First-principles data

Calculations on LiBaP (P6$_3$/mmc) with GW (G0W0@HSE06) yield a theoretical E$_g$ of 2.0 eV.
Calculations on CsPdO$_6$Br (P312) with DD-RSH-CAM yield a theoretical E$_g$ of 5.0 eV.
With BLYP, we obtain for FeAgNi (I4mm) (with the lattice vectors of FeRhNi) a theoretical E$_g$ of 0.0 eV.
With HISS, we obtain for Ta$_2$W$_3$Mo$_2$ (R$\bar{3}$m) a theoretical E$_g$ of 0.0 eV.
As measured, unstrained ZnIn2Se4 (I-4) has a band gap of 1.82 eV. Calculations on ZnIn$_2$Se$_4$ (P$\bar{4}$2m) (+2% biaxial strain parallel to (001)) with optB88-vdW+U yield a theoretical E$_g$ of 0.7 eV.
Calculations on CuSn$_2$As$_3$ (Cc) with r2SCAN+SOC yield a theoretical E$_g$ of 0.0 eV.
In the lab, YOH (fcc) shows an optical gap of 3.6 eV (film, direct allowed transitions, approximate value). With RS-DDH, we obtain for YOH (R$\bar{3}$m) a theoretical E$_g$ of 4.7 eV.
Calculations on L12 TiIr3 (Pm-3m) (+1% biaxial strain in the (001) plane) with HSE06 yield a theoretical E$_g$ of 0.0 eV.
Measurements on unstrained MoTe2 (2H) find a band gap of 1.0 eV (approximate value). With LDA, we obtain for 3R-MoTe$_2$ (+3% biaxial strain parallel to (0001)) a theoretical E$_g$ of 0.4 eV.
With PBEsol, we obtain for LaAgMgIn$_4$ (P4/mmm) a theoretical E$_g$ of 0.0 eV.
Measurements on unstrained ZnSe (wurtzite, P63mc) find a band gap of 2.8 eV. Calculations on wurtzite ZnSe (ε_[1$\bar{1}$00] = +2%, uniaxial) with HSEsol yield a theoretical E$_g$ of 2.2 eV.
With HSE06, we obtain for Ag$_2$Ga$_2$STe$_3$ (C2) (at 1.5 GPa) a theoretical E$_g$ of 1.5 eV.
With MN15-L, we obtain for Nb$_2$Cr$_3$Mo (R$\bar{3}$m) (+0.5% biaxial strain parallel to (0001)) a theoretical E$_g$ of 0.0 eV.
Calculations on SeO$_2$ (Fdd2) with AM05 yield a theoretical E$_g$ of 2.5 eV.
Experiment gives unstrained InN (P63mc) a band gap of 0.7 eV (photoluminescence). Calculations on InN (ε = -2.4% along [11$\bar{2}$0], all other strain components zero) with AM05 yield a theoretical E$_g$ of 0.0 eV.
With LMBJ, we obtain for NaInCl$_4$ (I$\bar{4}$) a theoretical E$_g$ of 5.8 eV.
In experiments on GeTe (R3m), the optical gap is 0.5 eV. Calculations on GeTe (Cmc2$_1$) with HSEsol yield a theoretical E$_g$ of 0.0 eV.
With DD-PBE0, we obtain for CsMg4PAs2 (P4/mmm) (-2% biaxial strain in the (100) plane) a theoretical E$_g$ of 2.0 eV.
With WC, we obtain for Rb2AuAgTe2 (C2/m) a theoretical E$_g$ of 1.4 eV.
With RS-DDH, we obtain for CdIn$_2$SnO$_6$ (R3) (ε_[1$\bar{1}$00] = +1.5%, uniaxial) a theoretical E$_g$ of 3.0 eV.
In the lab, TiSi (Pnma) shows a band gap of 0 eV (metallic, no gap). With LDA (VWN), we obtain for TiSi (Fm$\bar{3}$m) a theoretical E$_g$ of 0.0 eV.
With HSE06, we obtain for MgScNi$_4$ (F$\bar{4}$3m) a theoretical E$_g$ of 0.0 eV.
Calculations on ordered KCl$_{0.2}$I$_{0.8}$ (Immm) with DD-RSH-CAM+SOC yield a theoretical E$_g$ of 6.3 eV.
Calculations on Ca6ZrSe8 (Fm-3m) with LDA yield a theoretical E$_g$ of 1.4 eV.
With LDA, we obtain for BaSeBr (Immm) (ε_[010] = -1.5%, uniaxial) a theoretical E$_g$ of 1.2 eV.
With WC, we obtain for YInSTe (R3m) a theoretical E$_g$ of 0.9 eV.
With r2SCANh, we obtain for HgCd$_4$STe$_4$ (R3m) (biaxially strained by +1.6% in the (0001) plane, cell otherwise fixed) a theoretical E$_g$ of 0.8 eV.
With PBEsol, we obtain for CsNa$_2$BiBr$_6$ (R3) a theoretical E$_g$ of 3.5 eV.
Calculations on La$_4$N$_2$S$_3$ (C2/c) (ε_[010] = -1.5%, uniaxial) with HSE06 yield a theoretical E$_g$ of 2.6 eV.
Calculations on NbHf$_5$C$_6$ (P$\bar{3}$m1) with PBEsol+DMFT yield a theoretical E$_g$ of 0.0 eV.
With HSE06, we obtain for TiSn2Se6 (C2/m) (-2% biaxial strain in the (001) plane) (remark: doubtful) a theoretical E$_g$ of 0.3 eV.
With HSE06, we obtain for LiSrP (P$\bar{6}$m2) a theoretical E$_g$ of 1.4 eV.